Calculated properties

Zn2Al3 (R-3m); PBEsol; cell volume per atom: 15 Å³ per atom
ordered Zr0.75Ti0.25Se2 (Cm); HSE06 (remark: doubtful: the cell and its end members may not have kept one structure); ΔH_mix relative to ZrSe2 (P21/m) and TiSe2 (P21/m): 18.07 meV/atom
Ag3ScIn2Se6 (C2/m); r2SCAN; ΔEf: -0.7 eV per atom
ScNiBi (F-43m), using the YNiBi cell parameters; PBEsol; maximum atom-resolved spin moment: 0.000 μ_B
TiTa5C6 (P-3m1); PET-OMat-S (machine-learned potential); elastic stiffness c44: 209.7 GPa; VRH Poisson's ratio: 0.253; polycrystalline longitudinal elastic wave velocity vl: 6.516 km/s; polycrystalline transverse sound velocity: 3.748 km/s; elastic-constant Debye temperature TD: 555.9 K
CaCdAsH (P6_3mc), uniaxially strained by +1% along [11-20]; r2SCAN; computed Eg: 1.5 eV
TlCu3O2 (P-3m1); TASK; electron effective mass: 0.58 m₀
RuP4 (C2221); OFR2; cell volume per atom: 15 Å³ per atom; vs experiment: RuP4 (P-1): volume = 15.44 Å³/atom (diffraction)
Rb2MgCl2Br2 (I4/mmm); LDA; ΔEf: -2.1 eV per atom
Ni4Ga4SiGe (C2/m); r2SCAN; density: 7.648 g/cm3; average nearest-neighbour interatomic distance: 2.390 angstrom; cell parameter a: 11.97 angstrom; unit-cell edge length b: 3.959 angstrom; lattice parameter c: 6.880 angstrom; lattice parameter β (conventional cell): 125.1 degrees
Nb2NiRh3Al6 (I4mm); r2SCAN; density of states within about 0.4 eV of the Fermi energy: 0.406 states/eV per atom; highest Gamma-point phonon wavenumber of the calculated cell: 393.0 cm^-1; ΔH_mix relative to NbNi2Al3 (P4/mmm) and NbRh2Al3 (P4/mmm): 15.47 meV/atom
LaAuGa2 (R-3m), +3% (0001) biaxial strain; PET-MAD-S 1.6 (machine-learned potential) (remark: without LO-TO splitting); top zone-centre optical mode: 149 cm^-1
Rb3OI (Pm-3m); LDA; bulk elastic modulus: 23 GPa
CaZrIr2 (P4/mmm); HSE06; lowest zone-center optical phonon frequency (negative if imaginary): 89.85 cm^-1
Ba2TlVO6 (I4/m), using the Ba2TlNbO6 cell parameters; LDA; computed direct band gap: 0.867 eV
TiGe (Imm2), using the SnGe cell parameters; LDA; total magnetic moment per atom: 0.5 μB per atom